{"compound": "Be2(SO4)F2", "space_group": "C2", "system": "start: r²SCAN", "method": "GW (G₀W₀@r²SCAN)", "calculated band gap [eV]": 11.28}
{"compound": "LiPbOCl", "space_group": "C2/m", "method": "HSE06", "calculated band gap [eV]": 3.50}
{"compound": "Y3Mn3Ga2B", "space_group": "P-62m", "method": "r²SCAN", "calculated band gap [eV]": 0.00}
{"compound": "LiScRhBi", "space_group": "F-43m", "method": "r²SCAN", "calculated band gap [eV]": 0.43}
{"compound": "CrTaN2", "space_group": "P63/mmc", "method": "HSE06", "calculated band gap [eV]": 0.00}
{"compound": "Th2N2S", "space_group": "P-3m1", "method": "HSE06", "calculated band gap [eV]": 2.42}
{"compound": "RbGaH2", "space_group": "Pnma", "method": "an optimally tuned hybrid with spin-orbit coupling", "calculated band gap [eV]": 2.77}
{"compound": "Cu2InGaSe4", "space_group": "I-4", "method": "HSE06", "calculated band gap [eV]": 1.12}
{"compound": "HfZrCu2P2", "space_group": "P-3m1", "method": "r²SCAN", "calculated band gap [eV]": 0.00}
{"compound": "Cs2TeS3", "space_group": "Cc", "method": "HSEsol", "calculated band gap [eV]": 3.30}
{"compound": "KTlTe2", "space_group": "I222", "method": "HSE06", "calculated band gap [eV]": 0.00}
{"compound": "alpha-strontium disilicide", "method": "HSE06", "calculated band gap [eV]": 0.05, "experiment": "band gap = 0.04 eV (infrared optical conductivity)"}